crystal & symmetry & system & method & remark & result & experiment \\
\hline
HgPSe$_{3}$ & C2/c, #15 & two-dimensional structure, 2 layers & r²SCAN+D3(BJ) & - & theoretical band-gap energy 1.60 eV & - \\
AgCuAl & I4mm, #107 & - & DFT (r2SCAN) & - & formation energy -0.09 eV per atom & - \\
(11$\bar{2}$0) rosiaite-type SrSb$_{2}$O$_{6}$ surface & - & 8.0 Å film & hybrid DFT (HSE06) & - & ionization potential 8.31 eV & - \\
MgCdTe$_{2}$ & P3m1, #156 & - & PET-OMat-S (machine-learned potential) & - & atomic volume 35.4 Å^3/atom & - \\
(0 1 0) B33 HfNi surface & - & 14.6 Å film & DFT (PBEsol) & - & surface energy γ 1.90 J m-2 & - \\
Ni2SbPS6 & P31m & neutral Sb-on-Ni antisite, 30-atom cell, from the pure elements & rev-vdW-DF2 & - & E$_{form}$ 0.92 eV & - \\
Se & C2, #5 & - & PET-OMAD-S+D3(BJ) (machine-learned potential) & - & atomic volume 22.4 Å^3/atom & Se (P21/c): volume 30.28 Å³/atom (diffraction) \\
PtPdGe2 & Pmn21 & (100) surface, 7.3 Å film & DFT (PBEsol) & - & work function φ 4.69 eV & - \\
Ru & - & slab model of the (10$\bar{1}$0) surface, about 9 Å thick, with Ni for the outermost Ru & DFT (PBE) & - & average distance from each atom to its closest neighbor 2.579 Å; out-of-plane distance between the outermost atoms 7.333 Å; d$_{NN}$ between a substituted site and the rest of the film 2.531 Å & - \\
Pb$_{4}$SnSe$_{4}$Te & R3m, #160 & - & MACE-MPA-0 (machine-learned potential) & - & atomic volume 30.7 Å^3/atom & - \\
SnCuO$_{2}$ & P4mm, #99 & - & r²SCAN+rVV10 & doubtful: it relaxed to a cell whose proportions differ from the given one's by over 8% & theoretical band-gap energy 0.00 eV & - \\
(11$\bar{2}$0) KBrF$_{6}$ surface & R$\bar{3}$, #148 & 3.8 Å film & HSE06@PBE & - & electron affinity χ 4.16 eV & - \\